Simulation summary

Task: estimate the rVV10 result for C10H12O8 (space group P-1, no. 2) (under an applied pressure of 4 GPa) (remark: doubtful: the cell isn't fully relaxed).
Answer: hole effective mass mh* harmonically averaged over directions 3.518 m0

Task: estimate the PET-OMat-S (machine-learned potential) result for W4ReMo3Sn4 (space group Amm2, no. 38).
Answer: atomic volume 19.0 A^3/atom

Q: What does r2SCAN+D3(BJ)-ATM give for C6H11NO2 (space group P-1, no. 2) ([010] axis strained by +1.5%, remaining dimensions unchanged) (remark: doubtful: a label or description may not fit the structure that was computed)?
A: The computed Eg is 5.35 eV.

Q: What does BEEF-vdW give for IrCo5 (space group P-62m)?
A: The average DOS within approximately ±0.2 eV of the Fermi level is 1.048 states/eV per atom, the spin polarization around the Fermi energy is -26.91 %, the largest local magnetic moment (spin contribution) is 1.689 Bohr magnetons, the MAE per atom (> 0 for easy axis) is 1.840 meV atom⁻¹, the uniaxial magnetocrystalline anisotropy constant Ku (positive for easy axis) is 26.72 MJ/m³ and the atomic orbital magnetic moment (most magnetic element) is 0.103 Bohr magnetons.

Task: estimate the DFT-r2SCAN result for NaHSe (sodium hydrogen selenide) (space group P21/m, no. 11) (shear strain of +1.5% between the [001] and [010] directions).
Answer: E(ε) − E(0) 0.084 meV atom⁻¹ and shearing stress 0.100 GPa

Q: What does r2SCAN+D3(BJ) give for PdO2F5 (space group P1, no. 1) (under an applied pressure of 1 GPa)?
A: The R(589 nm) is 13.36 %, the 193 nm refractive index is 0.394 and the k (193 nm) is 1.703.

Q: What does DFT-PBEsol give for LuHfNi2Ga4 (space group Amm2, no. 38)?
A: The computed Eg is 0.00 eV.

Task: estimate the DFT-HSE06 result for BaMgZn2 (space group R3m, no. 160) ([0001] axis strained uniaxially by +1%).
Answer: atomic volume 28.6 A^3/atom

Q: What does DFT-r2SCAN give for ScPtAuCu (space group Pmmm, no. 47) (+1.5% equibiaxial strain in (001))?
A: The lattice parameter b is 4.009 Å, the volumetric mass density is 12.92 g cm⁻³, the avg. NN distance rNN is 2.816 Å, the distance from copper to the closest atom in its first coordination shell is 2.816 Å, the largest Cu–ligand distance in the first coordination shell is 2.851 Å and the perpendicular strain ε⊥ along the (001) normal is -2.227 %.

In experiments on unstrained Cr5B3 (I4/mcm), the volume is 9.18 Å³/atom (diffraction).
Q: What does DFT-r2SCAN give for Cr5B3 (space group I4/mcm, no. 140) (-1.5% equibiaxial strain in (001))?
A: The atomic volume is 8.8 A^3/atom.

Q: What does DFT-r2SCAN give for HfNiGe (space group P21/m, no. 11)?
A: The atomic volume is 15.0 A^3/atom.

Q: What does Stillinger-Weber (force field) give for HgZn4S3Se2 (space group I-4m2)?
A: The elastic stiffness constant C44 is 27.19 GPa, the polycrystalline Poisson's ratio ν (Hill average) is 0.352, the vL (polycrystal) is 4.400 km/s, the polycrystalline shear wave velocity is 2.104 km/s and the Debye temperature derived from elastic moduli is 251.6 K.

Q: What does DFT-r2SCAN give for ZnY2SnN4 (space group I-42m, no. 121)?
A: The atomic volume is 15.9 A^3/atom.

Q: What does DFT-r2SCAN give for Cs3K2AuSb2 (space group R-3m)?
A: The computed Eg is 1.51 eV.

Q: What does DFT (LDA) give for ordered Hf0.5Ti0.5NiSi (space group Amm2, no. 38) (+3% equibiaxial strain in (001))?
A: The computed Eg is 0.00 eV.

Q: What does DFT-PBEsol give for SrPtZnAs2 (space group I-4m2, no. 119)?
A: The computed Eg is 0.00 eV.

Q: What does PET-OMAD-S (machine-learned potential) give for Au2Ge3 (space group P63/mmc)?
A: The E_form is 0.02 eV atom⁻¹.

Task: estimate the DFT (LDA) result for CI4 (carbon tetraiodide) (space group I-42m, no. 121) (remark: doubtful: it relaxed to a cell whose proportions differ from the given one's by over 8%).
Answer: atomic volume 32.4 A^3/atom

Q: What does GFN1-xTB (tight binding) give for Ge2Si2C (space group Imm2, no. 44) (-1.2% equibiaxial strain in (100))?
A: The average DOS within approximately ±0.2 eV of the Fermi level is 0.093 states/eV per atom, the E(ε) − E(0) is 2.746 meV atom⁻¹ and the average in-plane stress (σxx + σyy)/2 (tensile > 0) is -2.120 GPa.

Q: What does DFT-HSE06 give for TaWCo3 (space group Cc, no. 9)?
A: The average DOS within approximately ±0.2 eV of the Fermi level is 0.465 states/eV per atom.

Task: estimate the MS1 result for Cs2LiRuC6N6 (space group Fm-3m, no. 225).
Answer: atomic volume 19.6 A^3/atom

Measurements on unstrained GeS2 (P42/nmc) find a = 3.469, c = 10.975 Å (powder, Rietveld refinement). Measurements on unstrained GeS2 (orthorhombic, Fdd2) find a density of 3.01 g/cm³.
Task: estimate the HSE06+D3 result for GeS2 (germanium(IV) sulfide) (space group P42/nmc, no. 137) ([001] axis strained uniaxially by +1%).
Answer: cell parameter a 3.470 Å, lattice parameter c 11.58 Å, volumetric mass density 3.259 g cm⁻³, avg. NN distance rNN 2.229 Å, distance from sulfur to the closest atom in its first coordination shell 2.229 Å and largest S–ligand distance in the first coordination shell 2.229 Å

Task: estimate the DFT-HSE06 result for Sc4PdNi3 (space group R-3m) (remark: doubtful: it includes the strain energy of another functional's geometry).
Answer: E_form -0.64 eV atom⁻¹

Task: estimate the HSEsol result for TiAu4 (space group I4/m) (+2% biaxial strain in the (001) plane).
Answer: E(ε) − E(0) 2.258 meV atom⁻¹ and average in-plane stress (σxx + σyy)/2 (tensile > 0) 1.366 GPa

Q: What does DFT-r2SCAN give for La2O3 (lanthanum(III) oxide) (space group Pnma, no. 62) ((100) biaxial strain, ε∥ = +1%, ε⊥ = 0)?
A: The CBM effective mass is 0.86 m0.

Q: What does DFT-PBEsol give for BeCu3O4 (space group P-43m, no. 215) (remark: without LO-TO splitting)?
A: The highest Γ-point phonon frequency is 722 cm-1.

Task: estimate the SOGGA result for Cd3STe2 (space group Imm2, no. 44) (-1% equibiaxial strain in (001)).
Answer: hole effective mass mh* harmonically averaged over directions 0.151 m0, E(ε) − E(0) 0.946 meV atom⁻¹ and average in-plane stress (σxx + σyy)/2 (tensile > 0) -0.426 GPa

Q: What does r2SCAN+rVV10 give for SnFBr (space group P21/m, no. 11)?
A: The CBM effective mass is 0.36 m0.

Task: estimate the DFT-r2SCAN result for Y3InN (space group Pm-3m, no. 221).
Answer: volumetric mass density 5.903 g cm⁻³ and cell parameter a 4.810 Å

Task: estimate the revTPSS result for HfNbS3Te (space group P3m1, no. 156) ([1-100] axis strained by +1.5%, remaining dimensions unchanged).
Answer: average DOS within approximately ±0.2 eV of the Fermi level 0.544 states/eV per atom

Task: estimate the MACE-MPA-0+D3(BJ) (machine-learned potential) result for SrAg2SiS3Se (space group P1, no. 1).
Answer: bulk elastic modulus 52 GPa

Task: estimate the MS0 result for SnGe4C (space group Cm).
Answer: average DOS within approximately ±0.2 eV of the Fermi level 0.090 states/eV per atom